Simulation summary

Formula & Symmetry & System & Functional & Atomic volume [A^3/atom] & experiment \\
\hline
ordered GaP₀.₂As₀.₄Sb₀.₄ & R3m & at a pressure of 1.5 GPa & DFT (PBE) & 24.9 & - \\
NbTiHf₂N₄ & R3m & (0001)-plane biaxial strain: -1% & PET-OMAD-S (machine-learned potential) & 10.5 & - \\
Si₂CGe & Pmn2₁ & (001)-plane biaxial strain: -0.75% & DFT (PBEsol) & 14.7 & - \\
GaN (gallium mononitride) & - & uniaxially strained by +1% along [112̄0] & PET-OMat-S+D3(BJ) (machine-learned potential) & 11.6 & unstrained GaN (P63mc): volume 11.52 Å³/atom (diffraction) \\
Ti5Al2C3 & R-3m & +2% uniaxial strain along [1-100] & DFT (PBEsol) & 13.1 & - \\
NiCoMn₂P₂ & Pmn2₁ & (001)-plane biaxial strain: +3% & MACE-MPA-0 (machine-learned potential) & 11.8 & - \\
CaZn2Sb2 & P-3m1 & +3% biaxial strain in the (0001) plane & DFT-LDA & 24.8 & unstrained CaZn2Sb2 (P-3m1): volume 25.50 Å³/atom (diffraction) \\
ordered ScGa₀.₅Al₀.₅Se₃ & R3 & - & MACE-MPA-0 (machine-learned potential) & 23.6 & - \\
Rh₃MoZr₂ & R3̄m & (0001)-plane biaxial strain: -1.5% & PET-OMat-S (machine-learned potential) & 16.7 & - \\
GaIn₂PAs₂ & P3m1 & - & PET-OMAD-S (machine-learned potential) & 25.5 & - \\
CaK₂C₂O₆ & R3̄m & (0001)-plane biaxial strain: -1% & DFT-LDA & 12.8 & unstrained CaK2C2O6 (R-3m): volume 13.76 Å³/atom (diffraction) \\
ordered PtSe₀.₅Te₁.₅ & C2/m & - & rev-vdW-DF2 & 24.8 & - \\
V6PtSi & Pm-3 & -2.25% biaxial strain in the (001) plane & PET-OMat-S (machine-learned potential) & 13.0 & - \\
delta-SnAu & - & - & r2SCAN meta-GGA & 23.0 & volume 22.35 Å³/atom (diffraction) \\
NaBH4 & P42/nmc & - & MACE-MPA-0 (machine-learned potential) & 9.6 & - \\
Cd2ZnSe3 & I-4m2 & -3% biaxial strain in the (001) plane & MACE-MPA-0+D3(BJ) (machine-learned potential) & 26.2 & - \\